Task: estimate the r²SCAN+D3(BJ) result for Pt<sub>2</sub>Ti<sub>2</sub>S<sub>3</sub>Se<sub>5</sub> (space group Pm, no. 6).
Answer: mean atomic volume 20.8 Å³/atom

Q: What does r2SCAN give for Na3VH6 (space group R-3)?
A: The mean atomic volume is 11.7 Å³/atom.

Q: What does PBEsol give for TaScMg (space group P3m1, no. 156)?
A: The mean atomic volume is 20.4 Å³/atom.

Task: estimate the PBEsol result for Zr2N2O (space group C2/m).
Answer: mean atomic volume 14.4 Å³/atom

Q: What does mBEEF give for MoAgCu2 (space group Pmm2)?
A: The mean atomic volume is 14.0 Å³/atom.

Task: estimate the N12 result for LaAl<sub>2</sub>SiSn (space group P3m1, no. 156).
Answer: mean atomic volume 23.1 Å³/atom

Q: What does r²SCAN+D3(BJ) give for SiN2 (space group Pa-3) (-1% uniaxial strain along [111])?
A: The mean atomic volume is 7.2 Å³/atom.

Q: What does LDA give for Pt<sub>3</sub>W (space group I4/mmm, no. 139)?
A: The mean atomic volume is 14.7 Å³/atom.

Q: What does HSE06 give for pyrite-type ruthenia?
A: The mean atomic volume is 9.2 Å³/atom.
Experimentally, RuO2 (P42/mnm) has a volume of 10.45 Å³/atom (diffraction).

Task: estimate the rVV10 result for Br3F (space group Cmc21) (at 6 GPa).
Answer: mean atomic volume 21.9 Å³/atom

Task: estimate the r2SCAN result for Ca3Al2Te6 (space group R3) (-2% biaxial strain in the (0001) plane) (remark: doubtful: it relaxed to a cell whose proportions differ from the given one's by over 8%).
Answer: mean atomic volume 40.9 Å³/atom

Task: estimate the r2SCAN result for stannite SnCdAg<sub>2</sub>Se<sub>4</sub>.
Answer: mean atomic volume 28.0 Å³/atom

Q: What does r²SCAN+D3(BJ) give for V<sub>2</sub>TiCaO<sub>8</sub> (space group I-4m2, no. 119)?
A: The mean atomic volume is 11.7 Å³/atom.

Task: estimate the PET-OMAD-S (machine-learned potential) result for Al<sub>3</sub>P<sub>2</sub>As (space group P3m1, no. 156).
Answer: mean atomic volume 21.2 Å³/atom

Task: estimate the vdW-DF3-opt1 result for PtSr<sub>2</sub>H<sub>4</sub> (space group I4/mmm, no. 139) (+1% isotropic strain within the (001) plane).
Answer: mean atomic volume 14.3 Å³/atom

Q: What does r²SCAN+SOC give for In<sub>2</sub>Al<sub>2</sub>AsBi<sub>3</sub> (space group R3m, no. 160)?
A: The mean atomic volume is 32.8 Å³/atom.

Q: What does PET-MAD-S 1.6 (machine-learned potential) give for HfRh4Zn2Al (space group P4/mmm)?
A: The mean atomic volume is 14.3 Å³/atom.

Task: estimate the r2SCAN result for Mg<sub>5</sub>Hf (space group Cmmm, no. 65).
Answer: mean atomic volume 21.9 Å³/atom

Task: estimate the optB86b-vdW result for AlInPAs (space group R3m, no. 160) (under 1 GPa pressure).
Answer: mean atomic volume 24.2 Å³/atom

Task: estimate the PBEsol result for Ta4Mo (space group R-3m).
Answer: mean atomic volume 17.1 Å³/atom

Q: What does HSEsol give for cubic zirconium(III) nitride (uniaxially strained by +1.2% along [001])?
A: The mean atomic volume is 11.8 Å³/atom.
When unstrained ZrN (Fm-3m) is measured, the volume is 11.99 Å³/atom (diffraction).

Task: estimate the PET-OMat-S (machine-learned potential) result for ScCu2GaO4 (space group P-3m1).
Answer: mean atomic volume 12.3 Å³/atom

Q: What does HSE06 give for CN (space group Pnnm, no. 58) (uniaxially strained by +1% along [010])?
A: The mean atomic volume is 6.1 Å³/atom.

Task: estimate the r2SCAN result for Ni<sub>4</sub>CaSr<sub>3</sub>C<sub>4</sub> (space group I-42m, no. 121).
Answer: mean atomic volume 17.3 Å³/atom

Task: estimate the MACE-MPA-0 (machine-learned potential) result for Ag<sub>4</sub>CaP<sub>2</sub> (space group Cmmm, no. 65) (under 10 GPa pressure).
Answer: mean atomic volume 17.0 Å³/atom

Task: estimate the r2SCAN result for rock-salt SrO (space group Fm-3m) (-2.4% biaxial strain in the (110) plane).
Answer: mean atomic volume 16.7 Å³/atom
In experiments on unstrained SrO (Fm-3m), the volume is 14.99 Å³/atom (diffraction).

Q: What does r²SCAN+D3(BJ) give for diindium pentatelluride(I)?
A: The mean atomic volume is 35.2 Å³/atom.
In the lab, In2Te5 (C2/c) shows a volume of 35.19 Å³/atom (diffraction).

Task: estimate the N12 result for FeCo4Pd (space group P2/m).
Answer: mean atomic volume 11.4 Å³/atom

Task: estimate the PET-OMat-S (machine-learned potential) result for SrSO4 (space group I41/amd).
Answer: mean atomic volume 14.5 Å³/atom
Measurements on SrSO4 (Pnma) find a volume of 12.83 Å³/atom (diffraction).

Task: estimate the r2SCAN result for Sc2InAlN4 (space group P2/m).
Answer: mean atomic volume 11.0 Å³/atom

Task: estimate the PBEsol result for AlB2-type manganese diboride (uniaxially strained by -0.75% along [1-100]).
Answer: mean atomic volume 7.4 Å³/atom
As measured, unstrained MnB2 (P6/mmm) has a volume of 7.93 Å³/atom (diffraction).

Q: What does GFN1-xTB (tight binding) give for PbSiGe<sub>6</sub> (space group I-4, no. 82) (+2% isotropic strain within the (001) plane)?
A: The mean atomic volume is 26.2 Å³/atom.